PaScF₈ [P4/mcc] / r²SCAN / density ρ: 5.90 g/cc / decomposition energy (negative if stable): 23 meV per atom / E_coh: 5.81 eV per atom
CuLa₂RbS₆ [C2/m] / r2SCAN+rVV10 / density ρ: 4.10 g/cc / decomposition energy (negative if stable): 14 meV per atom / E_coh: 4.79 eV per atom
In₃Pd₄Tm [P4/mmm] / PBE / density ρ: 10.46 g/cc / decomposition energy (negative if stable): 16 meV per atom / density of states at the Fermi level: 0.43 per eV per atom
CsNa2BO3 [Pmmn] / r²SCAN / magnetic moment: 0.00 Bohr magnetons per atom
HfTiF6 [R-3] / r2SCAN+rVV10 / magnetic moment: 0.25 Bohr magnetons per atom
Cs2Hg2InPb [C2/m] / r²SCAN / formation energy per atom: -0.19 eV per atom
GaAuTb [P6₃/mmc] / r²SCAN / shear modulus: 51 GPa / tensile modulus: 130 GPa
Ba₃Fe₇O₁₅B [R3] / r²SCAN / density ρ: 4.87 g/cc / decomposition energy (negative if stable): 15 meV per atom / E_coh: 5.52 eV per atom
BOF (boron oxyfluoride) [Pca2₁] / evGW0 from PBE / evGW0 direct band gap: 13.63 eV
Cu2MgSiTe4 [P-42m] / HSEsol / formation energy per atom: -0.36 eV per atom
AlCo₃Fe₄ [R3̄m] / PBE / max. atomic moment: 2.69 μ_B / spontaneous magnetization: 1.75 T / modulus of the electron spin polarization P(E_F): 14 % / energy advantage of parallel spin alignment over the best alternative arrangement: 144 meV per magnetic atom
CuZr₆As₂ [P6̄2m] / r²SCAN / calculated band gap: 0.00 eV
ReMnO₄ [P1̄] / r²SCAN / density ρ: 7.58 g/cc / E_coh: 5.53 eV per atom
La2UN2 [P-3m1] / HSE06 / density ρ: 8.41 g/cc
Sn₂HfO₆ [P3̄1m] / r²SCAN / magnetic moment: 0.00 Bohr magnetons per atom
Bi₄Ba₄O₁₁ [P1̄] / r²SCAN / density ρ: 7.74 g/cc / decomposition energy (negative if stable): 57 meV per atom / E_coh: 4.54 eV per atom
NiKBr₃ [I4/mcm] / r2SCAN+rVV10 / density ρ: 4.38 g/cc / decomposition energy (negative if stable): 56 meV per atom / E_coh: 3.21 eV per atom
Zn₂Mn₂LiP₃ [Cm] / r2SCAN+rVV10 / density ρ: 4.18 g/cc / decomposition energy (negative if stable): 38 meV per atom / E_coh: 3.32 eV per atom
rhombohedral lanthanum cobalt oxide / PBEsol / magnetic moment: 0.00 Bohr magnetons per atom [experimental value: LaCoO3 (phase not stated): saturation moment per atom 0.14 μB (epitaxial film under tensile strain)]
Zn₂PtCa [Cmcm] / r²SCAN / formation energy per atom: -0.66 eV per atom
orthorhombic perovskite sodium magnesium hydride / r²SCAN / density ρ: 1.52 g/cc / decomposition energy (negative if stable): -16 meV per atom / E_coh: 2.26 eV per atom
ZnIn2S4 [Pc] / HSE06 / calculated min. direct gap: 2.68 eV [experimental value: ZnIn2S4 (P63mc): band gap 2.46 eV (powder, diffuse reflectance)]
LaAg [Cmcm] / r²SCAN / max. atomic moment: 0.06 μ_B / spontaneous magnetization: 0.03 T / modulus of the electron spin polarization P(E_F): 13 % / energy advantage of parallel spin alignment over the best alternative arrangement: 5 meV per magnetic atom
Mo₃Nb₂Ti₂Hf₂ [I4/mmm] / PBE / shear modulus: 40 GPa / tensile modulus: 111 GPa
Gd4Ag9In3 [I4/mmm] / r²SCAN / formation energy per atom: -0.32 eV per atom
AgMnF5 [C2/c] / r2SCAN+U / density ρ: 4.38 g/cc / decomposition energy (negative if stable): 2 meV per atom / density of states at the Fermi level: 0.19 per eV per atom
SrBaTe₂ [Fm3̄m] / PBE / density ρ: 5.52 g/cc / decomposition energy (negative if stable): 207 meV per atom / E_coh: 3.66 eV per atom
RbBiF₆ (rubidium hexafluorobismuthate) [R3̄] / HSE06 / calculated min. direct gap: 5.93 eV / density ρ: 3.08 g/cc
zinc-blende magnesium sulphide / HSE06 / calculated band gap: 4.53 eV
GaTi₄ [I4/m] / PBE / calculated band gap: 0.00 eV
zirconium thallium carbide MAX phase / r²SCAN / cell volume per atom: 18.6 Å^3/atom
RbCsCl₂ [R3̄m] / r2SCAN+rVV10 / magnetic moment: 0.00 Bohr magnetons per atom